formula	space group	case	method	atomic volume [Å^3/atom]	lab value
zinc blende GaAs	F-43m	-	r2SCAN	23	volume 22.59 Å³/atom (diffraction)
rutile SnO2	P42/mnm	-1.5% equibiaxial strain in (001)	revPBE+D3(BJ)	13	unstrained SnO2 (P42/mnm): volume 11.91 Å³/atom (diffraction)
hcp Ag	-	-	PBEsol	17	volume 17.81 Å³/atom (diffraction)
rhombohedral YNaS2	R-3m	-	PBEsol	22	volume 22.49 Å³/atom (302 K, diffraction)
tetragonal Cd3S2Se	I-4m2	-	PBEsol	26	-
monoclinic In3AlN4	Cm	-	PBEsol	14	-
CrB-type NiB	-	+1% equibiaxial strain in (001)	r2SCAN	8	unstrained NiB (Cmcm): volume 8.02 Å³/atom (diffraction)
NaMgAs	P4/nmm	+1% biaxial strain in the (001) plane	PBEsol	23	unstrained NaMgAs (P4/nmm): volume 23.26 Å³/atom (diffraction)
rock salt CsF	-	-	PET-OMAD-S (machine-learned potential)	26	volume 27.11 Å³/atom (diffraction)
Ru4GeSi3	R3	-	LDA	13	-
α-CsHF2	I4/mcm	-	revPBE	20	-
monoclinic HfS2	P21/c	-	PET-OMAD-S (machine-learned potential)	19	-
In2GaP2As	I-4m2	-	PBEsol	24	-
perovskite TaKO3	-	at 15 GPa	PBEsol	12	TaKO3 (Pm-3m) at ambient pressure: volume 12.69 Å³/atom (298 K, diffraction)
trigonal AlCuAg2	P3m1	-	PET-OMat-S (machine-learned potential)	16	-
cubic Al3BN4	P-43m	-	PBEsol	9	-
zinc blende BeSe	F-43m	-	PBEsol	17	-
hcp Cd	-	+1.5% equibiaxial strain in (10-10)	PBE	22	unstrained Cd (P63/mmc): volume 21.59 Å³/atom (diffraction)
B2 AlIr	-	-	PBEsol	13	-
L12 MgAg3	-	-	RPBE	19	volume 17.34 Å³/atom (diffraction)
tetragonal AlBP2	P-4m2	+1% [100] uniaxial strain	PET-OMAD-S (machine-learned potential)	16	-
zinc blende ZnS	-	-	PET-OMat-S (machine-learned potential)	20	volume 19.78 Å³/atom (diffraction)
HfNbC2	P4/mmm	1 + 1 superlattice	PET-OMAD-S (machine-learned potential)	12	-
trigonal Zn2CaSb2	P-3m1	-	TPSS	25	volume 25.50 Å³/atom (diffraction)
fcc Al	-	-0.5% equibiaxial strain in (110)	MEAM (force field)	16	unstrained Al (Fm-3m): volume 16.41 Å³/atom (diffraction)
tetragonal ZnMgO2	P-4m2	+1% equibiaxial strain in (100)	PBEsol	12	-
zinc blende CdTe	-	-1.2% equibiaxial strain in (001)	r2SCAN	35	unstrained CdTe (F-43m): volume 34.01 Å³/atom (diffraction)
Nowotny–Juza ZnLiP	-	at 8 GPa	r2SCAN	14	ZnLiP (F-43m) at ambient pressure: volume 16.08 Å³/atom (diffraction)
PbF2	Fm-3m	at 5 GPa	r2SCAN	16	PbF2 (Fm-3m) at ambient pressure: volume 18.02 Å³/atom (diffraction)
α-quartz GeO2	P3221	-	LDA	13	volume 13.53 Å³/atom (diffraction)
cubic AlAs	-	-	r2SCAN	23	volume 22.67 Å³/atom (diffraction)
A15 Nb3Sb	-	at 3 GPa	PBEsol	18	Nb3Sb (Pm-3n) at ambient pressure: volume 18.24 Å³/atom (diffraction)